First-principles data

* Cu2CdSiSeTe3 in Cm, -3% axial strain in the [100] direction: PBEsol (remark: without LO-TO splitting) highest Γ-point phonon frequency 370 1/cm
* Ag7Sn in Fm-3m, (111) plane strained biaxially by +1.5%, remaining dimensions unchanged: r2SCAN (remark: without LO-TO splitting) highest Γ-point phonon frequency 153 1/cm
* RhAg4 in I4/m, +2.4% axial strain in the [001] direction: PET-OMat-S (machine-learned potential) (remark: without LO-TO splitting) highest Γ-point phonon frequency 164 1/cm
* Heusler FeCo2Ge in Fm-3m, +0.8% axial strain in the [111] direction: HSE06 (remark: without LO-TO splitting) highest Γ-point phonon frequency 252 1/cm
* HgCdSSe in Pmm2: PBEsol (remark: without LO-TO splitting) highest Γ-point phonon frequency 253 1/cm
* La2InTe in P4/mmm: PBEsol (remark: without LO-TO splitting) highest Γ-point phonon frequency 144 1/cm
* wurtzite ZnTe, under +2.25% shear between [1-100] and [11-20]: PBEsol (remark: without LO-TO splitting) highest Γ-point phonon frequency 184 1/cm [experiment: unstrained ZnTe (zinc blende, F-43m): highest zone-centre phonon 177 cm⁻¹ (single crystal, 300 K, off-resonance Raman)]
* ordered ZrS1.25Se0.75 in Pm: GFN1-xTB (tight binding) (remark: doubtful: it relaxed to a cell whose proportions differ from the given one's by over 8%; without LO-TO splitting) highest Γ-point phonon frequency 281 1/cm
* RbBrCl2 in R-3m: PET-MAD-S 1.6 (machine-learned potential) (remark: without LO-TO splitting) highest Γ-point phonon frequency 267 1/cm
* Cd3Zn2Sn in P4/mmm: SOGGA (remark: without LO-TO splitting) highest Γ-point phonon frequency 149 1/cm
* GeSbSe3 in R-3, -0.5% uniaxial strain along [1-100]: r²SCAN+D3(BJ) (remark: without LO-TO splitting) highest Γ-point phonon frequency 322 1/cm
* MgC2 in P42/mnm, +1% biaxial strain in the (001) plane, other dimensions held: r2SCAN (remark: without LO-TO splitting) highest Γ-point phonon frequency 1961 1/cm
* L10 TaIr, +0.5% axial strain in the [100] direction: r2SCAN (remark: without LO-TO splitting) highest Γ-point phonon frequency 176 1/cm
* NbAgCu4 in F-43m: PBEsol (remark: without LO-TO splitting) highest Γ-point phonon frequency 364 1/cm
* Pb2Be4S3Se3 in P3m1, constrained to the Hg2Be4S3Se3 lattice: PET-MAD-S 1.6 (machine-learned potential) (remark: without LO-TO splitting) highest Γ-point phonon frequency 638 1/cm
* CsCO3 in R-3c: SevenNet-0 (machine-learned potential) (remark: without LO-TO splitting) highest Γ-point phonon frequency 1351 1/cm